Within DFT (LDA), monoclinic GaCl₂I (space group C2/m, no. 12) is found to have an average volume per atom of 30.7 Å³ per atom. Within DFT (LDA), half-Heusler TiPtGe (at a pressure of 6 GPa) is found to have an average volume per atom of 16.4 Å³ per atom. Within DFT-PBEsol, NbPd2Zn3 (space group P4mm) is found to have an average volume per atom of 14.4 Å³ per atom. Within DFT-HSE06, trigonal Zn₂InSb₂ (zinc indium antimonide) (space group P3̄m1, no. 164) is found to have an average volume per atom of 25.3 Å³ per atom. monoclinic GaAl₂In₂BAs₆ (space group Cm, no. 8) was studied in r2SCANh+SOC, where its average volume per atom equals 22.7 Å³ per atom. hexagonal Ti₄AsN₂S (space group P6̄m2, no. 187) was studied in DFT-r2SCAN, where its average volume per atom equals 12.5 Å³ per atom. Within DFT-r2SCAN, tetragonal CuGa₃Sb₂Te₂ (space group P4̄m2, no. 115) is found to have an average volume per atom of 28.1 Å³ per atom. tetragonal intermetallic Cs₄BaSr₃Bi₄ (space group I4̄2m, no. 121) (ε_biax = +1.6% in the (001) plane) was studied in PET-OMat-S (machine-learned potential), where its average volume per atom equals 53.9 Å³ per atom. In4Sn (space group C2/m) was studied in rev-vdW-DF2, where its average volume per atom equals 26.9 Å³ per atom. Within BEEF-vdW, rhombohedral NbRu₃Si₄ (niobium ruthenium silicide) (space group R3, no. 146) is found to have an average volume per atom of 13.9 Å³ per atom. Within WC, tetragonal Sr₂InO₄ (strontium indium oxide) (space group I4/mmm, no. 139) is found to have an average volume per atom of 15.4 Å³ per atom. Within DFT-r2SCAN, LiSr2AsO (space group P4/mmm) is found to have an average volume per atom of 21.2 Å³ per atom. ScSnTe3 (space group P-31m) was studied in rVV10, where its average volume per atom equals 34.2 Å³ per atom. tetragonal AlBF₄ (space group I4̄2m, no. 121) was studied in PET-MAD-S 1.6 (machine-learned potential), where its average volume per atom equals 14.3 Å³ per atom. tetragonal intermetallic Au₂AgSn (space group P4/mmm, no. 123) was studied in DFT-r2SCAN, where its average volume per atom equals 19.3 Å³ per atom. cubic Ni₃PtSi₈ (nickel platinum silicide) (space group Pm3̄m, no. 221) was studied in DFT (LDA), where its average volume per atom equals 13.5 Å³ per atom. Experiment gives PbTe (Fm-3m) a volume of 33.61 Å³/atom (298 K, diffraction). Within rVV10+SOC, rock-salt PbTe is found to have an average volume per atom of 35.8 Å³ per atom. orthorhombic Cs₂HgClBr₃ (space group Immm, no. 71) (ε_biax = -1% in the (100) plane) was studied in PET-OMAD-S (machine-learned potential), where its average volume per atom equals 36.8 Å³ per atom. tetragonal intermetallic W₅Cu (space group P4/mmm, no. 123) was studied in r2SCAN+SOC, where its average volume per atom equals 15.2 Å³ per atom. Al7P2As3Sb2 (space group R3m) was studied in DFT-r2SCAN, where its average volume per atom equals 23.9 Å³ per atom. Experimentally, La2Pd2O5 (P42/m) has a volume of 14.05 Å³/atom (diffraction). tetragonal La₂Pd₂O₅ (lanthanum palladium oxide) (space group P4₂/m, no. 84) was studied in SevenNet-0 (machine-learned potential), where its average volume per atom equals 14.3 Å³ per atom. In4Sb3Bi (space group P-43m) (+3% biaxial strain in the (001) plane) was studied in DFT-PBEsol, where its average volume per atom equals 36.3 Å³ per atom. In the lab, unstrained HfO2 (P21/c) shows a volume of 11.53 Å³/atom (diffraction). t-HfO₂ (ε_biax = -1.2% in the (100) plane) was studied in rev-vdW-DF2, where its average volume per atom equals 10.8 Å³ per atom. Measurements on VSi2 (P6422) find a volume of 12.82 Å³/atom (diffraction). Within HISS, C40 VSi₂ is found to have an average volume per atom of 12.1 Å³ per atom. trigonal TiPt₂Se₃Te₃ (space group P3m1, no. 156) was studied in HSE06+D3(BJ), where its average volume per atom equals 21.7 Å³ per atom. orthorhombic Cd₅MgS₄Te₂ (space group Pmm2, no. 25) was studied in PET-OMAD-S (machine-learned potential), where its average volume per atom equals 27.3 Å³ per atom. monoclinic HfPtS₄ (hafnium platinum sulfide) (space group C2/m, no. 12) was studied in r2SCAN+D3(BJ), where its average volume per atom equals 20.6 Å³ per atom. Within DFT (LDA), hexagonal intermetallic BaPd₂Al₃ (space group P6/mmm, no. 191) is found to have an average volume per atom of 19.1 Å³ per atom. Within GAM, BaZrP2 (space group R-3m) is found to have an average volume per atom of 25.1 Å³ per atom. Within r2SCAN+SOC, tetragonal BaLaS₂F (space group P4/nmm, no. 129) is found to have an average volume per atom of 26.2 Å³ per atom. Within DFT-r2SCAN, orthorhombic Cu₂ZnSiSe₂Te₂ (space group Fmm2, no. 42) is found to have an average volume per atom of 23.8 Å³ per atom. When RhAs (Pnma) is measured, the volume is 15.09 Å³/atom (diffraction). cherepanovite (RhAs) was studied in DFT-PBEsol, where its average volume per atom equals 15.3 Å³ per atom.